- 2H-tungsten diselenide, +3% biaxial strain in the (0001) plane: HSE06@PBE calculated energy band gap 1.24 eV [observed: unstrained WSe2 (layer-type, P63/mmc): band gap = 1.2 eV]
- hafnium platinum sulfide (HfPtS₄) (P2/m), -1.5% uniaxial strain along [001]: DFT-LDA atomic volume 18.9 A^3/atom
- MoVS2Se2 (P-6m2): rev-vdW-DF2 atomic volume 18.9 A^3/atom
- Ag2Cd (Immm), -2.4% biaxial strain in the (001) plane: GGA-PBE (remark: doubtful) energy difference ΔE with respect to the unstrained lattice 7.167 meV atom⁻¹
- niobium phosphide (P6₃mc): PW91 average Fermi velocity 2.554 10⁵ m/s
- WTe2 (Pmn21), -2.4% biaxial strain in the (001) plane: rev-vdW-DF2 atomic volume 25.4 A^3/atom
- Ga-Li compound Ga₃Li (Pm-3m): GGA-PBE (remark: doubtful) average Fermi velocity 11.69 10⁵ m/s
- calcium gallium oxide (CaGa₄O₇) (C2/c), -1% uniaxial strain along [001]: GGA-PBE energy difference ΔE with respect to the unstrained lattice 0.681 meV atom⁻¹, uniaxial stress (tension positive) -1.404 GPa
- S₂SeTeV₂ (P3m1): r2SCAN+rVV10 magnetic moment 0.40 μB per atom
- AlB₂N₃ (C2/m), at 1.5 GPa: r2SCAN+rVV10 calculated energy band gap 3.30 eV
- copper(II) selenide, sheet: GGA-PBEsol average distance from each atom to its closest neighbor 2.412 Å, thickness t measured between outermost atomic centres 3.186 Å, unit-cell parameter a 3.622 Å, mean distance between the copper site and the 8 closest atoms 2.487 Å
- defect stannite zinc thiogallate: PBE+D3(BJ) atomic volume 20.3 A^3/atom
- Ni2GeSi (Pmn21): RPBE density of states N(E) averaged over approximately EF ± 0.2 eV 0.323 states/eV per atom
- tin monoxide, sheet, -1% biaxial strain in its plane: PET-OMAD-S (machine-learned potential) (remark: doubtful: it relaxed to a cell whose proportions differ from the given one's by over 8%; without LO-TO splitting) highest optical phonon frequency at Γ 564 cm⁻¹
- Li2TaNbO6 (R3), +0.75% biaxial strain in the (11-20) plane: GGA-PBEsol atomic volume 10.6 A^3/atom
- Mn-Fe-Al compound MnFe₂Al (R-3m), +1% biaxial strain in the (11-20) plane: DFT-LDA unit-cell parameter a 3.948 Å, c 9.671 Å, ρ_calc 7.448 g cm⁻³, average distance from each atom to its closest neighbor 2.400 Å, minimum first-shell distance around Fe 2.399 Å, longest center-to-vertex distance in the Fe coordination polyhedron 2.428 Å
- Hg6S5Se (P3m1): MACE-MPA-0 (machine-learned potential) enthalpy of formation -0.15 eV/atom
- AsBiS₃, sheet: HSE06@PBE VBM depth below vacuum 6.17 eV
- 2H-aluminum nitride: PW91 atomic volume 10.6 A^3/atom [observed: volume = 10.43 Å³/atom (diffraction)]
- calcium hafnium zirconium sulfide (Ca₂HfZrS₆) (R3), at 4 GPa: GGA-PBE volume change -5.150 %
- WP2 (Cmc21), -2.4% uniaxial strain along [100]: PET-OMAD-S (machine-learned potential) energy difference ΔE with respect to the unstrained lattice 5.977 meV atom⁻¹, uniaxial stress (tension positive) -5.366 GPa
- sodium lanthanum hafnium oxide (NaLaHf₂O₆) (Cmmm): GGA-PBE (remark: without LO-TO splitting) highest optical phonon frequency at Γ 771 cm⁻¹
- As₂GeTe₄ (I-4m2), at 2 GPa: GGA-PBE (remark: doubtful) density of states N(E) averaged over approximately EF ± 0.2 eV 0.370 states/eV per atom
- molybdenum mononitride (P6₃/mmc): r2SCAN+D3(BJ) density of states N(E) averaged over approximately EF ± 0.2 eV 0.355 states/eV per atom